Experimentally, TiN (Fm-3m) has a volume of 9.51 Å³/atom (diffraction). Within DFT (PBE), titanium nitride is found to have a volume of 10 Å^3/atom.
B2 CoAl (Pm-3m) was studied in EAM (force field), where its volume equals 13 Å^3/atom.
Within WC, In1 P3 Sb2 (P-6m2) is found to have a volume of 27 Å^3/atom.
When MnPtGa (P63/mmc) is measured, the volume is 15.08 Å³/atom (diffraction). hexagonal MnPtGa (AFM, alternating (10-10) planes) was studied in DFT (PBE), where its volume equals 15 Å^3/atom.
N3 Nb2 Ta1 (P-6m2) ((0001)-plane biaxial strain: -3%) was studied in DFT (PBEsol), where its volume equals 10 Å^3/atom.
In experiments on AuZn (Pm-3m), the volume is 15.48 Å³/atom (diffraction). Within r2SCAN meta-GGA, B2 AuZn is found to have a volume of 16 Å^3/atom.
Mo1 N2 Nb1 (P-6m2) was studied in DFT (PBE), where its volume equals 10 Å^3/atom.
When Cu2O (Pn-3m) is measured, the volume is 12.97 Å³/atom (diffraction). cuprite (cuprous oxide) was studied in revPBE, where its volume equals 14 Å^3/atom.
Experiment gives InAs (F-43m) a volume of 27.79 Å³/atom (diffraction). Within DFT (PBEsol), indium arsenide (Pa-3) is found to have a volume of 26 Å^3/atom.
Within PET-OMAD-S (machine-learned potential), ordered KSn0.5Ge0.5Cl3 (P4/mmm) is found to have a volume of 30 Å^3/atom.
Within r2SCAN+D3(BJ), ordered Sn0.5Ge0.25Si0.25O2 (P2/m) ((001)-plane biaxial strain: -1%) is found to have a volume of 10 Å^3/atom.
Hf2 N4 Ru1 Zr1 (Pmmm) ((001)-plane biaxial strain: +1.6%) was studied in PET-MAD-S 1.6 (machine-learned potential), where its volume equals 11 Å^3/atom.
Li1 O2 Sb1 (P4mm) was studied in MACE-MPA-0+D3(BJ) (machine-learned potential) (remark: doubtful: it relaxed to a cell whose proportions differ from the given one's by over 8%), where its volume equals 15 Å^3/atom.
Li1 Na5 S6 (Amm2) ((001)-plane biaxial strain: -1.5%) was studied in PET-OMat-S (machine-learned potential), where its volume equals 22 Å^3/atom.
In the lab, AlAs (F-43m) shows a volume of 22.67 Å³/atom (diffraction). aluminum arsenide was studied in PBE+D4, where its volume equals 23 Å^3/atom.
Within PET-MAD-S 1.6 (machine-learned potential), ZnSc2SiO6 (I4/m) (at 8 GPa) is found to have a volume of 9 Å^3/atom.
Within rigid-ion Morse (force field), MgZn4O5 (R3m) (-0.5% biaxial strain in the (0001) plane) is found to have a volume of 12 Å^3/atom.
Mo3 Nb1 Ta1 (R3m) ([1-100] axis strained uniaxially by +2.4%) was studied in PET-OMat-S (machine-learned potential), where its volume equals 17 Å^3/atom.
Ge1 N4 Si2 (Pm) ((100)-plane biaxial strain: -3.6%) was studied in PET-OMAD-S (machine-learned potential), where its volume equals 11 Å^3/atom.
chromium diselenide (P63/mmc) ((0001)-plane biaxial strain: -1%) was studied in rev-vdW-DF2, where its volume equals 19 Å^3/atom.
Measurements on MgF2 (P42/mnm) at ambient pressure find a volume of 10.87 Å³/atom (diffraction). Within r2SCAN meta-GGA, rutile magnesium fluoride (P = 7.5 GPa) is found to have a volume of 10 Å^3/atom.
As measured, H4Pb2CuO4Cl2 (P4mm) has a volume of 14.63 Å³/atom (diffraction). Within DFT (PBEsol), diaboleite (H4Pb2CuO4Cl2) is found to have a volume of 14 Å^3/atom.
Within DFT (PBE), Fe3RhN (Pm-3m) (remark: doubtful) is found to have a volume of 11 Å^3/atom.
S4 Sn1 Ti1 (Imma) (P = 2 GPa) was studied in DFT (PBEsol), where its volume equals 20 Å^3/atom.
Within DFT (PBE), ordered Mg0.5Zn0.5O (P3m1) is found to have a volume of 12 Å^3/atom.
Within MACE-MPA-0 (machine-learned potential), ordered Mg0.75Cd0.125Zn0.125O (C2/m) ([100] axis strained uniaxially by +1.5%) is found to have a volume of 10 Å^3/atom.
Within PET-OMat-S (machine-learned potential), Nb1 O8 Ti2 V1 (Cmm2) is found to have a volume of 11 Å^3/atom.
C2 Nb1 Si1 (R3m) was studied in DFT (PBEsol), where its volume equals 12 Å^3/atom.
C1 Cu3 S1 (Amm2) was studied in PET-OMat-S (machine-learned potential), where its volume equals 12 Å^3/atom.
Within EAM (force field), Ta1 Ti1 (Cmmm) ([100] axis strained uniaxially by -2.4%) is found to have a volume of 18 Å^3/atom.
Within DFT (PBE), Ba1 C1 Cl1 N1 Te1 (P21/m) ((100)-plane biaxial strain: +2.4%) is found to have a volume of 29 Å^3/atom.
As2SiO5 (Cmc21) was studied in SevenNet-l3i5 (machine-learned potential), where its volume equals 14 Å^3/atom.